Co5Ga3Sn2 (#11), neutral native Sn interstitial, 40-atom cell by DFT-HSE06 -> N(E) within ~0.4 eV of EF 0.456 states/eV per atom
Sc2Cu2Si3 (#11), neutral vacant Si site (6-fold site), 28-atom cell, from the pure elements by r2SCAN+D3(BJ) -> formation enthalpy 2.65 eV
MgPtSn (#189), (10-10) surface, 4.3 Å film by PET-OMat-S (machine-learned potential) (remark: doubtful) -> surface energy per unit area 0.86 J m-2
ZnMoO4 (zinc molybdenum oxide) (#13), S on the O site (3-fold site), 1 in 32 by DFT-HSE06 -> calculated largest energy gap near the Fermi level 2.390 eV, calculated HOMO-LUMO gap 2.390 eV [measured: undoped ZnMoO4 (P2/c): band gap 3.17 eV (powder, diffuse reflectance)]